Calculated properties

crystal & symmetry & case & method & remark & result & experiment \\
\hline
B$_{3}$P$_{2}$As & I$\bar{4}$m2 & [100] axis strained uniaxially by -1% & r²SCAN+D3(BJ) & - & volume 12.1 Å³/atom & - \\
chromium diiodide (CrI$_{2}$) & P2$_{1}$ & +4.5% (010) biaxial strain, out-of-plane dimension fixed & SCAN & - & largest spin moment on one atom 3.824 μB & unstrained CrI2 (Cmc21): ordered moment = 2.95 μB (for Cr, 8 K, time-of-flight neutron powder diffraction) \\
Ti$_{3}$AlGe$_{2}$ & P6$_{3}$/mmc & - & PET-MAD-S 1.6 (machine-learned potential) & - & lowest optical phonon at the zone centre (negative if imaginary) 63.40 cm⁻¹ & - \\
Al$_{6}$Ga$_{2}$P$_{7}$N & Cm & - & PBE & - & lattice constant a 13.16 Å; lattice constant b 7.576 Å; lattice constant c 6.198 Å; density 2.860 g/cm³; mean distance to the nearest neighbour 2.236 Å; β of the conventional cell 90.13 ° & - \\
TiSiC2 & P3m1 & - & PBEsol & - & mean electronic relative permittivity 12.88; long-wavelength refractive index (mean over directions) 3.588 & - \\
cubic gallium(III) phosphide & - & ε$_{biax}$ = +2% in the (110) plane & PBEsol0 & - & calculated band gap 2.66 eV & unstrained GaP (zincblende, F-43m): band gap = 2.25 eV (indirect) \\
Mn$_{2}$CoCuSb$_{2}$ & P$\bar{4}$m2 & - & PBEsol & - & formation energy 0.00 eV/atom & - \\
SmLa & R$\bar{3}$m & - & PBE & - & net magnetic moment 3.21 μB/atom & - \\
magnesium silicon nitride (MgSiN$_{2}$) & P3m1 & keeping the MgGeN$_{2}$ lattice & PBE & - & mean distance to the nearest neighbour 1.838 Å; mean distance from the Si site to its first shell of neighbours 1.668 Å & - \\
Li$_{2}$TaNbO$_{6}$ & R$\bar{3}$ & +3% (0001) biaxial strain, out-of-plane dimension fixed & HSE06@PBE & - & calculated smallest direct gap 4.675 eV & - \\
GaAl$_{5}$N$_{6}$ & R3 & - & PBE & - & hole mass (harmonic mean over directions) 0.643 m_e; shear modulus (Hill average) 118.2 GPa; Young's modulus (Hill average) 293.8 GPa; elastic constant C11 365.4 GPa; elastic constant C12 124.9 GPa & - \\
wurtzite AlN & P63mc & +0.75% biaxial strain in the (0001) plane & LDA & - & volume 10.3 Å³/atom & unstrained AlN (P63mc): volume = 10.43 Å³/atom (diffraction) \\
ordered Zr$_{0.5}$Hf$_{0.5}$Si$_{2}$ & C2/m & - & r2SCAN & - & density 6.421 g/cm³; mean distance to the nearest neighbour 2.557 Å; lattice constant a 14.75 Å; lattice constant b 3.662 Å; lattice constant c 7.315 Å; β of the conventional cell 90.01 ° & - \\
Pb2P2S7 & C2 & -1% uniaxial strain along [001] & HSE06@PBE & - & calculated band gap 2.40 eV & - \\
K$_{4}$ZnP$_{2}$ & R$\bar{3}$m & - & r2SCAN & - & lowest optical phonon at the zone centre (negative if imaginary) 53.92 cm⁻¹; mean electronic relative permittivity 4.238; long-wavelength refractive index (mean over directions) 2.059 & - \\
PbBi$_{2}$Te$_{4}$ & - & 2D form & PBEsol & - & mean electron effective mass 0.09 m_e & - \\
GaAl6Sb7 & I-4m2 & -0.5% biaxial strain in the (001) plane & PBEsol & doubtful & mean electron effective mass 0.15 m_e & - \\
ordered Hf$_{0.75}$Zr$_{0.25}$O$_{2}$ & I$\bar{4}$2m & ε$_{biax}$ = +1.5% in the (100) plane & PBEsol & - & volume 11.1 Å³/atom & - \\
Nb$_{3}$Te$_{4}$ & P6$_{3}$/m & [1$\bar{1}$00] axis strained uniaxially by -3% & r2SCAN & - & lattice constant c 3.695 Å; density 7.180 g/cm³; mean distance to the nearest neighbour 2.794 Å; shortest distance from Nb to its first shell of neighbours 2.778 Å; longest distance from Nb to its first shell of neighbours 3.069 Å; mean transverse strain 0.866 % & unstrained Nb3Te4 (P63/m): a = 10.671, c = 3.647 Å \\
ordered Mg$_{0.8}$Zn$_{0.2}$O & I4/m & - & PBE & - & lattice constant a 6.753 Å; lattice constant c 4.266 Å; density 4.141 g/cm³; mean distance to the nearest neighbour 2.118 Å & - \\
YScInN$_{3}$ & P3m1 & - & HSE03 & - & calculated band gap 2.04 eV & - \\
wurtzite aluminium antimonide & P6$_{3}$mc & ε$_{biax}$ = +1.6% in the (0001) plane & PBEsol & without LO-TO splitting & highest zone-center phonon frequency 313 cm-1 & unstrained AlSb (F-43m): highest zone-centre phonon = 319 cm⁻¹ (infrared reststrahlen reflectivity) \\
Sn5Ge3O8 & Imm2 & +2.25% biaxial strain in the (001) plane & LDA & - & calculated band gap 0.63 eV & - \\
Ni$_{3}$Ag$_{3}$Sn$_{2}$ & Amm2 & - & AM05 & - & calculated band gap 0.00 eV & - \\